{"formula": "Tl2Te", "sg": "C2/c", "xc": "DFT (LDA)", "unit-cell parameter a [Å]": 15.353, "b lattice parameter [Å]": 8.748, "lattice constant c [Å]": 30.381, "angle β between lattice vectors a and c [°]": 100.64}
{"formula": "Tl2SnS3", "sg": "C2/m, no. 12", "xc": "revPBE+D3", "remark": "D3 may have made this false", "unit-cell parameter a [Å]": 23.393, "b lattice parameter [Å]": 3.943, "lattice constant c [Å]": 7.574, "angle β between lattice vectors a and c [°]": 97.16}
{"formula": "pyrochlore ytterbium titanate", "xc": "revPBE", "unit-cell parameter a [Å]": 10.187, "measured": "a = 10.02 Å (cubic pyrochlore, 250 K, neutron powder diffraction)"}
{"formula": "InI", "sg": "Cmcm", "xc": "vdW-DF3-opt2", "unit-cell parameter a [Å]": 4.775, "b lattice parameter [Å]": 12.719, "lattice constant c [Å]": 4.805, "measured": "a = 4.75, b = 12.76, c = 4.91 Å (diffraction, on the paper's own axes)"}
{"formula": "SrCrO4", "sg": "P21/c", "xc": "DFT-PBE", "unit-cell parameter a [Å]": 6.820, "b lattice parameter [Å]": 7.494, "lattice constant c [Å]": 8.685, "angle β between lattice vectors a and c [°]": 126.11, "measured": "a = 7.065, b = 7.376, c = 6.741 Å (monazite-type, P21/n setting, powder XRD, on the paper's own axes)"}
{"formula": "post-perovskite calcium iridate", "xc": "DFT-PBEsol", "unit-cell parameter a [Å]": 3.172, "b lattice parameter [Å]": 9.682, "lattice constant c [Å]": 7.248, "measured": "a = 3.145, b = 9.864, c = 7.298 Å (295 K, synchrotron powder X-ray diffraction, on the paper's own axes)"}
{"formula": "monazite-type samarium phosphate", "xc": "RPBE", "unit-cell parameter a [Å]": 6.445, "b lattice parameter [Å]": 7.044, "lattice constant c [Å]": 8.212, "angle β between lattice vectors a and c [°]": 125.21, "measured": "b = 6.888 Å (diffraction, on the paper's own axes)"}
{"formula": "TlCl", "sg": "Pm-3m", "xc": "SCAN", "unit-cell parameter a [Å]": 3.819, "measured": "a = 3.834 Å (CsCl type, 298 K)"}
{"formula": "o-Ni4B3", "xc": "DFT-PBEsol", "unit-cell parameter a [Å]": 11.817, "b lattice parameter [Å]": 2.982, "lattice constant c [Å]": 6.494, "measured": "a = 11.954, b = 2.982, c = 6.568 Å (diffraction, on the paper's own axes)"}
{"formula": "V4O7", "sg": "P-1", "xc": "r²SCAN+D3", "unit-cell parameter a [Å]": 5.525, "b lattice parameter [Å]": 6.746, "lattice constant c [Å]": 6.950, "α [°]": 64.44, "angle β between lattice vectors a and c [°]": 70.33, "angle between the a and b axes [°]": 75.21, "measured": "a = 5.504 Å (four-circle X-ray diffraction, on the paper's own axes)"}
{"formula": "Sr2YTaO6", "sg": "P21/c", "xc": "RPBE", "unit-cell parameter a [Å]": 5.895, "b lattice parameter [Å]": 5.977, "lattice constant c [Å]": 10.225, "angle β between lattice vectors a and c [°]": 124.99}
{"formula": "Ba3Zr2S7", "sg": "P42/mnm, no. 136", "xc": "HSEsol", "unit-cell parameter a [Å]": 7.052, "lattice constant c [Å]": 25.080, "measured": "a = 7.071, c = 25.418 Å (n=2 Ruddlesden-Popper, tetragonal, single crystal, 100 K, single-crystal X-ray diffraction)"}